Q: What does HSE06 give for TaNi (P4/nmm, #129) (+1.5% equibiaxial strain in (001), other strain components zero)?
A: The DOS near EF (about ±0.2 eV) is 0.419 states/eV per atom, the ⟨vF⟩ is 5.556 10⁵ m/s, the strain energy is 9.928 meV/atom and the mean in-plane normal stress in the tension-positive convention is 7.250 GPa.

Q: What does PBEsol give for Mg2AuZn3 (R-3m, #166)?
A: The volume is 16.4 A^3/atom.

Q: What does PET-OMat-S (machine-learned potential) give for Mn2B (I4/mcm) (at 8 GPa)?
A: The volume is 8.5 A^3/atom.
In experiments on Mn2B (I4/mcm) at ambient pressure, the volume is 9.29 Å³/atom (diffraction).

Task: estimate the PET-MAD-S 1.6+D3(BJ) (machine-learned potential) result for Cu2ZnSiS2Te2 (Fmm2, #42).
Answer: volume 21.6 A^3/atom

Q: What does r2SCAN give for ordered AlP0.5Sb0.5 (P3m1, #156) (remark: without LO-TO splitting)?
A: The maximum zone-center phonon frequency (no LO-TO splitting) is 418 cm-1.

Q: What does PBEsol give for Be3CdSe2Te2 (C2, #5)?
A: The longitudinal wave velocity of the polycrystalline aggregate is 4.505 km/s, the transverse wave speed cT in a polycrystalline solid is 2.524 km/s and the ΘD (elastic) is 299.2 K.

Task: estimate the WC result for corundum-type Ga2O3 (+4.5% [1-100] uniaxial strain, lateral dimensions fixed).
Answer: calculated minimum direct energy gap 2.398 eV
Measurements on unstrained Ga2O3 (α (corundum), R-3c) find a smallest direct gap of 5.3 eV.

Q: What does r2SCAN give for Rb4ZnSb2 (R-3m, #166)?
A: The volume is 47.8 A^3/atom.